## monoclinic ordered Ta₀.₂Nb₀.₈N (Cm)
PET-MAD-S 1.6 (machine-learned potential) results
shear modulus (Hill average): 203.6 GPa
Young's modulus (Hill average): 486.4 GPa
Poisson's ratio (Hill average): 0.194
longitudinal speed of sound in a polycrystal: 7.524 km/s
transverse speed of sound in a polycrystal: 4.634 km/s
elastic Debye temperature: 686.5 K

## orthorhombic O5 Ru1 W1 (Amm2)
CHGNet 0.3.0 (machine-learned potential) results
shear modulus (Hill average): 50.76 GPa
Young's modulus (Hill average): 138.5 GPa
Poisson's ratio (Hill average): 0.364
longitudinal speed of sound in a polycrystal: 6.099 km/s
transverse speed of sound in a polycrystal: 2.816 km/s
elastic Debye temperature: 396.4 K

## rhombohedral ordered Ga₀.₅Al₁.₅Se₃ (R-3)
SevenNet-l3i5 (machine-learned potential) results
shear modulus (Hill average): 21.95 GPa
Young's modulus (Hill average): 57.64 GPa
elastic constant C11: 106.3 GPa
elastic constant C12: 48.88 GPa
elastic constant C13: 25.00 GPa
elastic constant C33: 70.70 GPa

## orthorhombic Co1 Fe1 Ni2 (Pmm2)
MEAM (force field) results
shear modulus (Hill average): 92.11 GPa
Young's modulus (Hill average): 239.3 GPa

## α-hafnium metal
PET-OMat-S (machine-learned potential) results
shear modulus (Hill average): 58.41 GPa
Young's modulus (Hill average): 148.0 GPa
elastic constant C11: 181.1 GPa
elastic constant C12: 59.33 GPa
elastic constant C13: 65.88 GPa
elastic constant C33: 211.6 GPa
experimental value: shear modulus = 54.7 GPa (298 K, ultrasonic interferometry), Young's modulus = 137 GPa (polycrystal, 298 K), C11 = 190.1 GPa (single crystal), C12 = 77.2 GPa (single crystal, 298 K), C13 = 66.1 GPa (single crystal, 298 K), C33 = 196.9 GPa (single crystal, 300 K)

## monoclinic Ca1 Cd4 Sb4 Zr1 (P2/m)
PET-OMAD-S (machine-learned potential) results
remark: doubtful: it relaxed to a cell whose proportions differ from the given one's by over 8%
shear modulus (Hill average): 11.35 GPa
Young's modulus (Hill average): 31.77 GPa

## monoclinic As1 Bi2 In5 P2 (Cm)
PET-OMAD-S (machine-learned potential) results
shear modulus (Hill average): 19.86 GPa
Young's modulus (Hill average): 52.20 GPa
Poisson's ratio (Hill average): 0.314
longitudinal speed of sound in a polycrystal: 3.444 km/s
transverse speed of sound in a polycrystal: 1.793 km/s
elastic Debye temperature: 191.5 K

## wurtzite aluminium nitride
GGA-PBEsol results
shear modulus (Hill average): 119.1 GPa
Young's modulus (Hill average): 298.2 GPa
elastic constant C11: 378.7 GPa
elastic constant C12: 136.4 GPa
elastic constant C13: 106.6 GPa
experimental value: shear modulus = 130 GPa, Young's modulus = 340 GPa, C11 = 410 GPa (wurtzite, 300 K), C12 = 148.4 GPa (wurtzite), C13 = 99 GPa (wurtzite, 298 K)

## tetragonal ordered MgS₀.₅Se₀.₅ (P-4m2)
SevenNet-0 (machine-learned potential) results
shear modulus (Hill average): 18.57 GPa
Young's modulus (Hill average): 49.49 GPa
elastic constant C11: 79.37 GPa
elastic constant C12: 25.22 GPa
elastic constant C13: 42.13 GPa
elastic constant C33: 66.58 GPa

## CsCl-type thallium monochloride
GGA-PBEsol results
shear modulus (Hill average): 11.86 GPa
Young's modulus (Hill average): 31.49 GPa
elastic constant C11: 48.25 GPa
elastic constant C12: 21.50 GPa
elastic constant C44: 10.95 GPa
experimental value: shear modulus = 9.2 GPa, Young's modulus = 25 GPa, C11 = 40.1 GPa (single crystal), C12 = 15.5 GPa (cubic, single crystal, 298 K), C44 = 7.6 GPa (single crystal)

## tetragonal germanium(IV) oxide (GeO₂) (P4₂/mnm), using the TiO₂ cell parameters
rigid-ion Morse (force field) results
shear modulus (Hill average): 99.44 GPa
Young's modulus (Hill average): 246.1 GPa
elastic constant C11: 262.1 GPa
elastic constant C12: 41.47 GPa
elastic constant C13: 125.2 GPa
elastic constant C33: 360.2 GPa
experimental value: unstrained GeO2 (P42/mnm): C12 = 188.2 GPa (single crystal, ultrasonics), C13 = 187.4 GPa (single crystal, ultrasonics), C33 = 599.4 GPa (single crystal, ultrasonics); unstrained GeO2 (rutile structure, P42/mnm): shear modulus = 150.8 GPa (298 K, isotropic average), C11 = 337.2 GPa (298 K); unstrained GeO2 (tetragonal, P42/mnm): Young's modulus = 378 GPa (isotropic average)

## trigonal ordered InP₀.₅Sb₀.₅ (P3m1)
GGA-PBEsol results
shear modulus (Hill average): 23.47 GPa
Young's modulus (Hill average): 61.11 GPa
elastic constant C11: 85.70 GPa
elastic constant C12: 36.73 GPa
elastic constant C13: 29.95 GPa
elastic constant C33: 98.71 GPa

## rhombohedral Nb3 O6 Sr1 (R3m)
MACE-MPA-0 (machine-learned potential) results
shear modulus (Hill average): 30.81 GPa
Young's modulus (Hill average): 86.33 GPa
elastic constant C11: 248.1 GPa
elastic constant C12: 119.7 GPa
elastic constant C13: 83.89 GPa
elastic constant C33: 243.1 GPa

## InGaAlAs3 (P3m1)
GGA-PBE results
remark: doubtful
shear modulus (Hill average): 30.00 GPa
Young's modulus (Hill average): 76.43 GPa
elastic constant C11: 98.79 GPa
elastic constant C12: 41.70 GPa
elastic constant C13: 27.74 GPa
elastic constant C33: 114.4 GPa

## orthorhombic Ge2 Si1 (Pmn2₁)
SevenNet-l3i5 (machine-learned potential) results
shear modulus (Hill average): 35.42 GPa
Young's modulus (Hill average): 91.59 GPa
Poisson's ratio (Hill average): 0.293
Vickers hardness (empirical estimate): 5.348 GPa
longitudinal speed of sound in a polycrystal: 5.324 km/s
transverse speed of sound in a polycrystal: 2.881 km/s

## monoclinic As2 Cd3 Pd3 (Pm)
PET-OMAD-S (machine-learned potential) results
remark: doubtful: it relaxed to a cell whose proportions differ from the given one's by over 8%
shear modulus (Hill average): 16.59 GPa
Young's modulus (Hill average): 47.11 GPa

## ZrSiO4 (F-43m)
GGA-PBE results
shear modulus (Hill average): 19.79 GPa
Young's modulus (Hill average): 55.77 GPa
elastic constant C11: 119.5 GPa
elastic constant C12: 93.31 GPa
elastic constant C44: 26.14 GPa
experimental value: ZrSiO4 (zircon, I41/amd): shear modulus = 108.92 GPa (single crystal, 298 K, Hill average from single-crystal elastic constants, ultrasonic pulse), Young's modulus = 165 GPa (ceramic, 298 K)

## trigonal ordered AlP₀.₅As₀.₅ (P3m1)
PET-OMAD-S (machine-learned potential) results
shear modulus (Hill average): 37.77 GPa
Young's modulus (Hill average): 96.84 GPa
elastic constant C11: 130.1 GPa
elastic constant C12: 54.97 GPa
elastic constant C13: 37.03 GPa
elastic constant C33: 148.1 GPa

## hexagonal Ag3 Ca3 P1 Sb2 (P-6)
GGA-PBEsol results
remark: doubtful
shear modulus (Hill average): 37.25 GPa
Young's modulus (Hill average): 93.95 GPa
elastic constant C11: 107.7 GPa
elastic constant C12: 35.58 GPa
elastic constant C13: 47.46 GPa
elastic constant C33: 115.8 GPa

## TiPtS2Se2 (P2/m), on the lattice of SnPtS2Se2
rev-vdW-DF2 results
shear modulus (Hill average): 17.21 GPa
Young's modulus (Hill average): 40.93 GPa

## B3 magnesium monoxide
PET-OMat-S (machine-learned potential) results
shear modulus (Hill average): 52.73 GPa
Young's modulus (Hill average): 137.0 GPa
elastic constant C11: 150.5 GPa
elastic constant C12: 94.89 GPa
elastic constant C44: 80.77 GPa
Poisson's ratio (Hill average): 0.299
experimental value: MgO (Fm-3m): Young's modulus = 310 GPa (ceramic, 298 K); MgO (periclase, Fm-3m): shear modulus = 131 GPa (298 K, isotropic aggregate (VRH)); MgO (rock salt, Fm-3m): Poisson's ratio = 0.184 (293 K, Hill average of single-crystal constants, resonance)

## tetragonal B1 In2 N4 Y1 (I4/mmm)
PET-OMAD-S (machine-learned potential) results
shear modulus (Hill average): 54.37 GPa
Young's modulus (Hill average): 144.4 GPa
elastic constant C11: 170.3 GPa
elastic constant C12: 54.58 GPa
elastic constant C13: 139.1 GPa
elastic constant C33: 519.6 GPa

## tetragonal Al1 Ga1 N4 Sc2 (P4/mmm)
r2SCAN+SOC results
shear modulus (Hill average): 163.1 GPa
Young's modulus (Hill average): 391.7 GPa
elastic constant C11: 466.8 GPa
elastic constant C12: 57.30 GPa
elastic constant C13: 135.4 GPa

## trigonal Cd3 Hg1 S6 Zn2 (P3m1)
Stillinger-Weber (force field) results
shear modulus (Hill average): 36.68 GPa
Young's modulus (Hill average): 94.75 GPa
elastic constant C11: 129.6 GPa
elastic constant C12: 50.18 GPa
elastic constant C13: 47.45 GPa
elastic constant C33: 132.4 GPa